Calculated properties

r2SCAN+D3(BJ) run on TaMo3S8 (P-6m2), -1.5% biaxial strain in the (0001) plane finished: cell parameter a = 3.161 Å, cell length c = 24.70 Å, mass density = 5.635 g/cm³, mean NN distance = 2.406 Å, shortest Ta nearest-neighbour distance = 2.429 Å, largest Ta–ligand distance in the first coordination shell = 2.429 Å
GFN1-xTB (tight binding) run on hexagonal SiSn (P6₃/mmc, #194) finished: energy relative to the Pmma phase = -93.18 meV per atom
MACE-MPA-0+D3(BJ) (machine-learned potential) run on gamma-GaSe (R3m), -0.75% biaxial strain in the (0001) plane finished: volume = 24.3 Å3/atom; vs measured: unstrained GaSe (P63/mmc): volume = 24.13 Å³/atom (diffraction)
PET-OMat-S (machine-learned potential) run on KAuS5 (Ibam), +2.4% shear strain between [010] and [001] finished: E_strained − E_unstrained = 0.142 meV per atom, stress in shear = 0.071 GPa
HSE06@PBE run on hexagonal silicon(IV) oxide (SiO₂) (P6₃22, #182) finished: calculated band gap = 7.24 eV; vs measured: SiO2 (phase not stated): band gap = 8.6 eV
r2SCAN run on tetragonal Nb₈Ni₂SnSi (P422, #89), +2.25% isotropic strain within the (110) plane finished: volume = 17.3 Å3/atom
PBE run on FeAgGa2 (Amm2) finished: volume = 15.5 Å3/atom
PET-OMat-S+D3(BJ) (machine-learned potential) run on ZrSnSe₄, isolated sheet finished: minimum optical phonon frequency ω_min at the Γ point (imaginary modes negative) = 20.21 cm^-1
HSE06@PBE run on diantimony trisulfide (Sb₂S₃), isolated sheet, biaxial strain ε∥ = +0.8% finished: ionization potential = 6.15 eV
MEAM (force field) run on trigonal Co₅Cu (P-3m1, #164), -0.8% isotropic strain within the (0001) plane finished: E_strained − E_unstrained = 1.611 meV per atom, direction-averaged in-plane stress σip (positive for tension) = -2.929 GPa
PBEsol run on cubic InB₃N₄ (P-43m, #215) (remark: doubtful) finished: mh* (harmonic average over directions) = 1.013 m0
PBEsol run on tetragonal HfZr₃S₈ (P-4m2, #115), at 1.5 GPa finished: relative volume change = -1.428 %
r2SCAN+D3(BJ)-ATM run on hexagonal indium(II) sulfide (InS) (P6₃mc, #186) (remark: doubtful) finished: mean high-frequency relative permittivity = 6.126, directionally averaged long-wavelength refractive index = 2.475
PBE run on hexagonal disodium peroxide (NaO) (P-62m, #189), -2.4% (11-20) biaxial strain, out-of-plane dimension fixed (remark: without LO-TO splitting) finished: ω_max(Γ) = 853 cm^-1; vs measured: unstrained NaO (P-62m): highest zone-centre phonon = 793 cm⁻¹ (powder, Raman spectroscopy)
GFN1-xTB (tight binding) run on monoclinic Ga₄Al₂P₅Sb (Cm, #8), +0.8% isotropic strain within the (010) plane finished: volume = 23.1 Å3/atom
PET-OMat-S (machine-learned potential) run on rhombohedral elemental antimony (R-3m, #166), under uniaxial strain of +1.5% in the [0001] direction finished: volume = 32.2 Å3/atom; vs measured: unstrained Sb (R-3m): volume = 29.99 Å³/atom (78 K, diffraction)